According to MACE-MPA-0 (machine-learned potential), PbGeSeO6 in P312 has a formation energy per atom of -1.25 eV per atom.
According to SCAN, In2PAs in P-3m1 (P-3m1 order with 12% unlike pairs) has an electronic DOS in a window of about ±0.4 eV centered on the Fermi energy of 0.345 states/eV per atom.
At the PBEsol level, orthorhombic ordered In0.25Al0.75P in Amm2 (using the GaAl3P4 cell parameters) shows a direction-averaged hole mass mh (harmonic mean) of 0.308 m0.
Experimentally, C5H14ClN3 (P21/c) at ambient pressure has a volume of 8.96 Å³/atom (143 K, diffraction). According to HSE06+D3, C5H14ClN3 in P21/c (at 6 GPa) has a volume of 6.8 Å³ per atom.
At the SevenNet-l3i5 (machine-learned potential) level, rhombohedral lithium cobalt iridium telluride (Li4Co3IrTe8) in R-3m shows a volume of 26.1 Å³ per atom.
At the PBEsol level, rhombohedral potassium cobalt oxide (KCoO2) in R-3m shows a Voigt–Reuss–Hill shear modulus of 85.25 GPa, a VRH Young's modulus of 213.7 GPa, a second-order elastic constant C11 of 293.7 GPa, a second-order elastic constant C12 of 85.39 GPa, a second-order elastic constant C13 of 73.57 GPa and a second-order elastic constant C33 of 252.9 GPa.
According to optPBE-vdW, monoclinic La2IrRu2Ni intermetallic in C2/m has an electronic DOS in a window of about ±0.2 eV centered on the Fermi energy of 0.868 states/eV per atom.
According to HSEsol+SOC, orthorhombic SrPtIn intermetallic in Pnma has a theoretical band gap Eg of 0.00 eV.
According to PBEsol, orthorhombic rubidium silver zirconium selenide (Rb2Ag2ZrSe4) in C222 (1 GPa) has an electron effective mass of 0.32 m0.
At the PBEsol level, orthorhombic titanium iridium oxide (TiIrO4) in Cmmm shows an electronic DOS in a window of about ±0.4 eV centered on the Fermi energy of 0.374 states/eV per atom and an E − E(I41md ordering) of -5.512 meV atom⁻¹.
According to GW (G₀W₀@PBEsol), orthorhombic Al4CO4 in Cmc21 ((001)-plane biaxial strain: -1%) has a theoretical Eg^dir of 6.002 eV.
At the HSEsol level, NiAl2 in Fm-3m (on the lattice of PdAl2) shows a net spin moment of 0.00 μB per atom.